In the lab, ZnIn2S4 (R3m) shows a band gap of 2.86 eV (300 K, direct, allowed, optical). When 3R-ZnIn2S4 is calculated with DFT-HSE06, the computed smallest direct band-gap energy E_g,dir is 1.02 eV.
We ran DFT-HSE06 on K2Ti3O7 (space group P21/m) and found that its computed smallest direct band-gap energy E_g,dir is 4.83 eV.
When trigonal Ba3ZrSb2O9 (space group P3m1) is calculated with DFT-r2SCAN, the computed smallest direct band-gap energy E_g,dir is 2.50 eV.
We ran DFT-HSE06 on monoclinic CaCO3 (space group P2_1) and found that its computed smallest direct band-gap energy E_g,dir is 7.03 eV.
We ran DFT-HSE06 on monoclinic Bi2BrF5 (space group Pm) and found that its computed smallest direct band-gap energy E_g,dir is 4.95 eV.
When ZnSiSb2 (space group I-42d) is calculated with DFT-HSE06, the computed smallest direct band-gap energy E_g,dir is 1.39 eV and the computed electronic band gap E_g with SOC included is 0.97 eV.
We ran DFT-HSE06 on KTlWO4 (space group C2/c) and found that its computed smallest direct band-gap energy E_g,dir is 5.01 eV and its computed electronic band gap E_g with SOC included is 4.63 eV.
When Ca2H3Br (space group P-3m1) is calculated with DFT-HSE06, the computed smallest direct band-gap energy E_g,dir is 2.84 eV.
When orthorhombic BaGaHfN3 (space group Cmcm) is calculated with DFT-r2SCAN, the computed smallest direct band-gap energy E_g,dir is 1.85 eV.
When monoclinic Hg3SnF6 (space group C2/m) is calculated with DFT-HSE06, the computed smallest direct band-gap energy E_g,dir is 3.13 eV.
When monoclinic AgC2O2 (space group C2/m) is calculated with DFT-HSE06, the computed smallest direct band-gap energy E_g,dir is 2.41 eV.
We ran DFT-HSE06 on RbTlO2 (space group R-3m) and found that its computed smallest direct band-gap energy E_g,dir is 2.22 eV.
We ran DFT-HSE06 on monoclinic (NO2)NO2Cl2F4 (space group Pm) and found that its computed smallest direct band-gap energy E_g,dir is 4.52 eV.
When orthorhombic LaPaN2Se (space group Amm2) is calculated with DFT-HSE06, the computed smallest direct band-gap energy E_g,dir is 2.78 eV.
We ran DFT-HSE06 on rhombohedral CsPbF3 (space group R3c) and found that its computed smallest direct band-gap energy E_g,dir is 4.83 eV.
When orthorhombic Rb2BeSe2 (space group Ibam) is calculated with DFT-HSE06, the computed smallest direct band-gap energy E_g,dir is 3.73 eV.
We ran DFT-r2SCAN on tetragonal NaAlSe2 (space group I-42d) and found that its computed smallest direct band-gap energy E_g,dir is 3.36 eV.
We ran r2SCAN+rVV10 on trigonal Cd2SeCl2 (space group P-3m1) and found that its computed smallest direct band-gap energy E_g,dir is 1.83 eV.
We ran DFT-HSE06 on monoclinic BiPO4 (space group C2) and found that its computed smallest direct band-gap energy E_g,dir is 5.07 eV.
When monoclinic Rb4Hf3Se14 (space group C2/c) is calculated with r2SCAN+rVV10, the computed smallest direct band-gap energy E_g,dir is 1.91 eV.
When monoclinic RbBiW2O8 (space group C2/c) is calculated with r2SCAN+rVV10, the computed smallest direct band-gap energy E_g,dir is 3.17 eV.
Experimentally, Li2O (Fm-3m) has a density of 2.013 g/cm³ (CaF2 type). We ran DFT-HSE06 on Li2O (space group Fm-3m) and found that its computed smallest direct band-gap energy E_g,dir is 7.19 eV, its density ρ is 2.08 g cm⁻³ and its formation energy ΔE_cp relative to the most competing phases is -710 meV/atom.
We ran DFT-HSE06 on monoclinic Sn2OF2 (space group C2/m) and found that its computed smallest direct band-gap energy E_g,dir is 3.49 eV.
Experimentally, BaNb2O6 (C2221) has a band gap of 3.84 eV (powder, diffuse reflectance). We ran DFT-r2SCAN on orthorhombic BaNb2O6 (space group Pbam) and found that its computed smallest direct band-gap energy E_g,dir is 3.63 eV.
When K2(ClF4)(HF2) (space group P4/mbm) is calculated with DFT-HSE06, the computed smallest direct band-gap energy E_g,dir is 5.97 eV, the density ρ is 2.40 g cm⁻³ and the formation energy ΔE_cp relative to the most competing phases is 7 meV/atom.
We ran DFT-HSE06 on Ba2TiSnO6 (space group Fm-3m) and found that its computed smallest direct band-gap energy E_g,dir is 4.63 eV, its density ρ is 6.72 g cm⁻³ and its formation energy ΔE_cp relative to the most competing phases is -1 meV/atom.
Measurements on YPO4 (I41/amd) find an optical gap of 8.55 eV (powder, 7 K, exciton peak in VUV luminescence excitation spectrum). We ran DFT-HSE06 on YPO4 (space group I41/a) and found that its computed smallest direct band-gap energy E_g,dir is 7.35 eV.
We ran DFT-r2SCAN on otavite (CdCO3) (space group R-3c) and found that its computed smallest direct band-gap energy E_g,dir is 4.40 eV.
We ran DFT-r2SCAN on orthorhombic CaAgVO4 (space group Cmcm) and found that its computed smallest direct band-gap energy E_g,dir is 2.67 eV.
We ran r2SCAN+rVV10 on rhombohedral Cs3VO3Se (space group R3c) and found that its computed smallest direct band-gap energy E_g,dir is 3.30 eV.
We ran r2SCAN+rVV10 on tetragonal BaCdSbF (space group P4/nmm) and found that its computed smallest direct band-gap energy E_g,dir is 0.56 eV.
When hexagonal Sr2PdTiO6 (space group P6_3/mmc) is calculated with DFT-HSE06, the computed smallest direct band-gap energy E_g,dir is 3.42 eV.